According to SevenNet-l3i5 (machine-learned potential), rhombohedral GaAlO3 (space group R3c) has a lowest Γ-point phonon frequency excluding acoustic modes (imaginary reported as negative) of 172.0 cm⁻¹.
According to PET-MAD-S 1.6+D3(BJ) (machine-learned potential), trigonal Ga4Te3Se (space group P-3m1) (P-3m1 ordered phase, 17% dissimilar pairs) has a Voigt–Reuss–Hill shear modulus of 17.54 GPa, a Hill-averaged Young's modulus of 43.43 GPa, a highest Γ-point phonon frequency of the simulation cell of 297.7 cm⁻¹, a total energy with respect to the P3m1-ordered phase of -0.103 meV/atom and a ν (Hill average) of 0.238.
According to DFT-PBE, rhombohedral ZrVC2 (space group R-3m) (constrained to the TiVC2 lattice) has an average nearest-neighbor distance ⟨d_NN⟩ of 2.087 Å and an average distance from the Zr site to its 6 nearest neighbors of 2.205 Å.
According to DFT-PBE, trigonal GaAlNP (space group P3m1) (biaxial ε_∥ = -1%, (0001) plane) has a mean atomic volume of 15.2 Å³ per atom.
In the lab, Sr2MoO4 (I4/mmm) shows a band gap of 0 eV (a metal, no gap). At the LAK level, layered perovskite Sr2MoO4 (space group I4/mmm) shows a calculated bandgap energy of 0.00 eV.
At the GFN1-xTB (tight binding) level, tetragonal GeSi5N8 (space group I-4) (uniaxial [110] strain of -3%) shows a mean atomic volume of 10.5 Å³ per atom.
According to DFT-r2SCAN, orthorhombic Zn5S3SeTe (space group Imm2) has a unit-cell parameter a of 3.967 Å, a b-axis length of 3.968 Å, a lattice constant c of 27.73 Å, a volumetric mass density of 4.790 g/cc and an average nearest-neighbor distance ⟨d_NN⟩ of 2.400 Å.
At the DFT-PBE level, a 2D sheet of tungsten ditelluride (WTe2) shows an ionisation energy of 4.65 eV.
According to DFT-PBEsol, a sheet of PtSSe (-2% biaxial strain in its plane) (remark: doubtful) has an electron affinity χ of 4.76 eV.
When BP (zincblende, F-43m) is measured, the electron mass is 0.67 m_e (300 K). At the SCAN level, wurtzite boron phosphide shows a CBM effective mass of 0.34 m_e.
At the WC level, trigonal Nb2VN3 (space group P-3m1) (at 1.5 gigapascals) shows a density of states within about 0.2 eV of the Fermi energy of 0.597 states/eV per atom.
At the PBE+D3(BJ) level, hexagonal ReWMo2S8 (space group P-6m2) shows a unit-cell parameter a of 3.146 Å, a lattice constant c of 24.00 Å, a volumetric mass density of 6.605 g/cc and an average nearest-neighbor distance ⟨d_NN⟩ of 2.400 Å.
At the DFT-r2SCAN level, AgAlSSe (space group Cc) shows a directionally averaged hole effective mass (harmonic mean) of 0.610 m_e.
At the PET-OMat-S (machine-learned potential) level, cubic lithium bismuthide (uniaxial [111] strain of -0.75%) (remark: without LO-TO splitting) shows a highest Γ-point phonon frequency of 318 cm⁻¹.
At the vdW-DF-C09 level, PtNiSi (space group P3m1) shows a formation energy per atom of -0.52 eV/atom.
According to DFT (LDA), hexagonal Cs2YAsSe (space group P-6m2) (biaxial ε_∥ = -1%, (0001) plane) has a mean atomic volume of 38.9 Å³ per atom.
According to DFT-PBE, orthorhombic Ba2Ta2O7 (space group Imma) (biaxial ε_∥ = +1.5%, (010) plane) has a calculated direct band gap of 3.207 eV.
According to DFT-r2SCAN, orthorhombic Ta2S5 (space group Cmmm) (at 3 gigapascals) has a distance from S to its farthest first-shell neighbor of 2.513 Å and a relative change in volume ΔV/V_0 of -3.906 %.
According to DFT-PBE, a 2D sheet of chromium triiodide (CrI3) (+3% in-plane biaxial strain) has a net magnetization of 0.75 μB/atom.
According to PET-OMat-S (machine-learned potential), rhombohedral HfZr (space group R-3m) has a K_0 of 87 GPa.
At the DFT-PBEsol level, Ga2SbCl (space group R-3m) shows a formation energy per atom of -0.21 eV/atom.
At the PET-OMat-S+D3(BJ) (machine-learned potential) level, monoclinic BeGa2O4 (space group P2_1/m) (+3.6% (001) biaxial strain, out-of-plane dimension fixed) shows a lowest Γ-point phonon frequency excluding acoustic modes (imaginary reported as negative) of 82.72 cm⁻¹.
According to DFT-r2SCAN, antiperovskite Co3SnC (+2.4% (001) biaxial strain, out-of-plane dimension fixed) has a calculated bandgap energy of 0.00 eV.
As measured, unstrained NbTe2 (C2/m) has a band gap of 0 eV (a metal, no gap). According to SCAN, 1T-niobium ditelluride (space group P-3m1) (biaxial ε_∥ = -3%, (0001) plane) has a calculated bandgap energy of 0.00 eV.
According to PET-OMat-S (machine-learned potential), V4P2O (space group P-6m2) (at 10 GPa) has a mean atomic volume of 13.4 Å³ per atom.
According to rev-vdW-DF2, orthorhombic WMo3Te8 (space group Imm2) (uniaxial [100] strain of +1%) has a directionally averaged hole effective mass (harmonic mean) of 1.456 m_e, an E_strained − E_unstrained of 0.863 meV/atom and a uniaxial stress (tension positive) of 1.131 GPa.
At the r2SCAN+rVV10 level, trigonal In2GaAs2Sb (space group P3m1) shows a density of states within about 0.2 eV of the Fermi energy of 0.047 states/eV per atom.
According to DFT (LDA), rhombohedral In2Al3P4As (space group R3m) has a mean atomic volume of 22.6 Å³ per atom.
According to WC, WTi2VO8 (space group Pmmm) has a density of states within about 0.4 eV of the Fermi energy of 0.497 states/eV per atom, a spin polarisation of the electronic states near the Fermi level of 49.91 % and a largest atomic spin magnetic moment of 1.157 Bohr magnetons.
According to PBE+D3(BJ), a sheet of WS2 has an electron affinity χ of 3.76 eV.
According to rigid-ion Morse (force field), tetragonal titanium orthosilicate (TiSiO4) (space group I4_1md) (biaxial ε_∥ = -0.75%, (100) plane) has an E_strained − E_unstrained of 1.912 meV/atom and a mean in-plane stress (negative in compression) of -4.399 GPa.
According to DFT-PBEsol, rhombohedral PbCdS2 (space group R-3m) has a K_0 of 72 GPa.